Task: estimate the GGA-PBE result for ZrPt3Si3Ge (space group Pm) (under an applied pressure of 12 GPa).
Answer: DOS within ~0.2 eV of E_F 0.383 states/eV per atom

Task: estimate the LDA result for TaPd (space group P4/nmm).
Answer: DOS within ~0.2 eV of E_F 0.563 states/eV per atom and average v_F 4.455 10⁵ m/s

Task: estimate the HSE06@PBE result for InGa3Se2S2 (space group P3m1) ((0001) in-plane biaxial strain of +3%, no out-of-plane cell relaxation).
Answer: computed bandgap 1.1 eV

Q: What does vdW-DF-cx give for WO3 (tungstic oxide) (space group Cmcm) (+0.8% biaxial strain parallel to (010))?
A: The conduction-band effective mass is 0.33 m_e.
In the lab, unstrained WO3 (P21/c) shows an electron mass of 0.9 m_e (298 K, approximate value).

Task: estimate the GFN1-xTB (tight binding) result for open-framework elemental silicon (Si24) (space group Cmcm) ((100) in-plane biaxial strain of +3%, no out-of-plane cell relaxation) (remark: doubtful).
Answer: conduction-band effective mass 0.40 m_e
As measured, unstrained Si (Fd-3m) has an electron mass of 0.26 mₑ (a conductivity mass).

Task: estimate the GGA-PBE result for Mo2F5 (space group C2/c) (remark: not the ground state).
Answer: magnetization M 1.0 Bohr magnetons per atom

Task: estimate the GGA-PBEsol result for Ga2Al2GeO8 (space group C2/m) (under an applied pressure of 1.5 GPa).
Answer: computed bandgap 3.0 eV

Task: estimate the HSE03 result for Ce3SnO8 (space group C2/m).
Answer: computed bandgap 3.1 eV